With r2SCAN, we obtain for La2CoAgSb4 [P4/nmm] (remark: the magnetic order is undecided) a maximum local magnetic moment of 1.31 μB, a μ$_{0M}$ of 0.00 T, a magnitude of the spin polarization at the Fermi level of 0.0 % and an energetic preference for ferromagnetism over the lowest-lying alternative ordering of -1 meV per magnetic atom.
Calculations on SnO [No. 31] with r²SCAN+rVV10 yield a heat of formation of -1.3 eV atom⁻¹. Experimentally, SnO (P4/nmm) has a formation enthalpy of -1.481 eV/atom (298 K, Barin thermochemical tables).